DFT results

compound, space group, case, theory, remark, result, experimental value
Ga4In4P5As3, Pmm2, -, GAM, -, cell volume per atom 25.0 A^3/atom, -
MnTaMoIr, F-43m, -, PET-OMat-S (machine-learned potential), -, heat of formation -0.24 eV/atom, -
InSH, "Pm, monoclinic", "ε_[001] = -1%, uniaxial", r²SCAN+D4, -, hole effective mass mh* harmonically averaged over directions 2.528 m_0, -
SnPb3SSe3, "I4mm, tetragonal", -, HSE, doubtful: it includes the strain energy of another functional's geometry, heat of formation -0.54 eV/atom, -
Fe2PtPdNi2 intermetallic, "P4/mmm, tetragonal", -, GGA-PBEsol, -, shear sound speed (polycrystalline) 2.732 km/s; ΘD (elastic) 394.2 K, -
CdHgSSe, "P3m1, trigonal", (0001) plane strained biaxially by -2.4%, PBEsol+D3(BJ), -, wavenumber of the lowest-lying optical phonon at the Brillouin zone centre (negative if imaginary) 13.06 cm⁻¹, -
YLuBi2 intermetallic, "P4/mmm, tetragonal", fixed YUBi2 cell, r²SCAN, without LO-TO splitting, highest optical phonon frequency at Γ 130 cm⁻¹, -
Mg2LaZnP3 (magnesium lanthanum zinc phosphide), "P6_3/mmc, hexagonal", -, HSE, -, calculated smallest direct gap 2.071 eV; hole effective mass mh* harmonically averaged over directions 0.303 m_0, -
Al7PAs2Sb4, R3m, -, mTASK, -, hole effective mass mh* harmonically averaged over directions 0.326 m_0, -
coesite (silica), -, (010) plane strained biaxially by -0.8%, DSH, -, calculated smallest direct gap 10.38 eV, "unstrained SiO2 (P42/mnm): optical gap = 8.75 eV (single crystal, 290 K, optical absorption threshold)"
Ge2ZrTiO6, "Pm, monoclinic", -, MS1, -, calculated smallest direct gap 2.901 eV, -
Hf2ZrCo9 intermetallic, "R-3m, rhombohedral", -, PET-OMat-S (machine-learned potential), -, second-order elastic constant C44 70.41 GPa; Poisson's ratio from the Hill-averaged bulk and shear moduli 0.301; longitudinal wave velocity of the polycrystalline aggregate 5.042 km/s; shear sound speed (polycrystalline) 2.691 km/s; ΘD (elastic) 380.7 K, -
PdTeO3, "P2_1/m, monoclinic", (001) plane strained biaxially by +2%, r²SCAN+rVV10, -, median ħω of optical transitions 5.358 eV; E_strain 1.320 meV per atom; average in-plane stress (tensile positive) 0.859 GPa, -
Ga3AlBSb5, "R3m, rhombohedral", -, r²SCAN, -, heat of formation -0.02 eV/atom, -
Fe8Pt6CoPd intermetallic, "P-1, triclinic", under 20 GPa pressure, PBEsol+DMFT, -, largest long-lived d-shell local moment in the paramagnetic state 2.457 μB; largest unscreened (instantaneous) d-shell local moment 2.731 μB, -
Fe4Pd4Ni intermetallic, "I4/mmm, tetragonal", -, optB86b-vdW, -, calculated bandgap energy 0.00 eV, -
HfZr2Ni4Ge4 (hafnium zirconium nickel germanide), "Immm, orthorhombic", "ε_[100] = +0.5%, uniaxial", r²SCAN, -, density of electronic states g(E) within roughly 0.4 eV on either side of the Fermi level 0.404 states/eV per atom; E_strain 0.270 meV per atom; uniaxial tensile stress (negative in compression) 1.137 GPa, -
LuRu2BP, "Cmcm, orthorhombic", -, SCAN+rVV10, -, cell volume per atom 14.4 A^3/atom, -
AgCdGaTe2Se, "Cc, monoclinic", (100) plane strained biaxially by +1.5%, GGA-PBEsol, -, E_strain 3.295 meV per atom; average in-plane stress (tensile positive) 1.235 GPa, -
SrCuSeF, "P4/nmm, tetragonal", fixed SrCuSF cell, GGA-PBEsol, without LO-TO splitting, highest optical phonon frequency at Γ 340 cm⁻¹, -
ScB3N4, "Cm, monoclinic", -, HLE17, -, hole effective mass mh* harmonically averaged over directions 0.894 m_0, -
SnTeS4, "P2/m, monoclinic", shear strain of +3% between the [100] and [010] directions, rev-vdW-DF2, -, average electron effective mass 0.37 m_0, -
Co5In2Ni intermetallic, "R3m, rhombohedral", -, HISS, "doubtful: the cells may be in different spin or electronic states, so their differences needn't come from the stated change", density of electronic states g(E) within roughly 0.2 eV on either side of the Fermi level 0.161 states/eV per atom; spin polarisation in the vicinity of the Fermi level 14.47 %; max. atomic spin moment ms 2.399 μB, -
LiLuNiGe (lithium lutetium nickel germanide), "F-43m, cubic", -, HSEsol, -, cell volume per atom 14.4 A^3/atom, -
FePd2Ni intermetallic, "I4/mmm, tetragonal", -, EAM (force field), without LO-TO splitting, highest optical phonon frequency at Γ 249 cm⁻¹, -
LaFeCN, P4/nmm, at 15 GPa, GGA-PBEsol, -, cell volume per atom 11.1 A^3/atom, -
K3InH2F4, "C2/m, monoclinic", -, HSE, -, cell volume per atom 18.4 A^3/atom, -
C26H8I2F14N2O4, P-1, -, GW (G₀W₀@PBEsol), -, calculated smallest direct gap 3.386 eV, -
LuCoGe3 (lutetium cobalt germanide), "I4mm, tetragonal", -, GGA-PBEsol, -, bulk modulus B0 112 GPa, -
La2MoO6, I-42m, -, GGA-PBEsol, -, cell volume per atom 16.2 A^3/atom, volume = 14.85 Å³/atom (diffraction)
Sc2Hf3N4 (scandium hafnium nitride), "P-3m1, trigonal", -, HSE, -, density of electronic states g(E) within roughly 0.2 eV on either side of the Fermi level 0.219 states/eV per atom, -
Cr6FePd5, Immm, -, GGA-PBEsol, doubtful, cell volume per atom 13.2 A^3/atom, -